Simulation summary

| Formula | Space group | System | Functional | Remark | Result | measured |
|---|---|---|---|---|---|---|
| Ga2Se2Te | I4_1md | In at the Ga position, 1 in every 12 substituted | DFT-r2SCAN | - | calculated widest band gap in the vicinity of the Fermi level 2.091 eV; calculated energy gap between occupied and unoccupied states 2.091 eV | - |
| Cd2ZnS2Se | R3 | P substituting for Se (next to 4 Cd), 1 in 4 | DFT-PBEsol | - | calculated widest band gap in the vicinity of the Fermi level 0.757 eV; calculated energy gap between occupied and unoccupied states 0.000 eV | - |
| ScSbNi2O6 | R3 | Ge at the Ni position (site 2 of 2), 1 in every 8 substituted | DFT-HSE06 | - | calculated widest band gap in the vicinity of the Fermi level 2.874 eV; calculated energy gap between occupied and unoccupied states 2.874 eV; total magnetic moment per cell 2 Bohr magnetons; max. atomic spin moment m_s 1.707 Bohr magnetons | - |
| W4MoS6Te4 | - | atomically thin sheet | DFT (LDA) | - | calculated widest band gap in the vicinity of the Fermi level 1.269 eV; calculated energy gap between occupied and unoccupied states 1.269 eV | - |
| Zn8SeTe7 | Cm | neutral vacancy on the Te sublattice (site 4 of 5), 32 atoms per supercell | DD-RSH-CAM | - | calculated widest band gap in the vicinity of the Fermi level 2.054 eV; calculated energy gap between occupied and unoccupied states 2.054 eV | - |
| Pb8Se3Te5 | P-4m2 | neutral Te interstitial, 32 atoms per supercell | rVV10 | - | calculated widest band gap in the vicinity of the Fermi level 0.285 eV; calculated energy gap between occupied and unoccupied states 0.285 eV | - |
| Ga6NP2As3 | C2 | - | GAM | - | calculated widest band gap in the vicinity of the Fermi level 0.692 eV; calculated energy gap between occupied and unoccupied states 0.692 eV | - |
| orthorhombic CuGeO3 | - | Sb at the Ge position, doped with 12.5% antimony | r²SCAN50 | not the ground state; doubtful | calculated widest band gap in the vicinity of the Fermi level 3.494 eV | undoped CuGeO3 (orthorhombic chain germanate, Pmma): band gap = 3.5 eV (optical absorption) |
| K2Li3I5 | C2/m | Na at the Li position (4-fold site), 1 in every 9 substituted | B1WC | - | calculated widest band gap in the vicinity of the Fermi level 4.823 eV; calculated energy gap between occupied and unoccupied states 4.823 eV | - |
| Cu3PS2Se2 | Pmn21 | Br substituting for Se (site 1 of 2), 1 in 8 | PBEsol+D3(BJ) | - | calculated widest band gap in the vicinity of the Fermi level 0.552 eV; calculated energy gap between occupied and unoccupied states 0.000 eV | - |
| Pt4S3Se5 | - | atomically thin sheet | HISS | - | calculated widest band gap in the vicinity of the Fermi level 2.402 eV; calculated energy gap between occupied and unoccupied states 2.402 eV | - |
| Ge7S3Se2Te2 | Cm | neutral Se antisite on the Te site (site 2 of 2), 42 atoms per supercell | DFT-HSE06 | - | calculated widest band gap in the vicinity of the Fermi level 0.472 eV; calculated energy gap between occupied and unoccupied states 0.472 eV | - |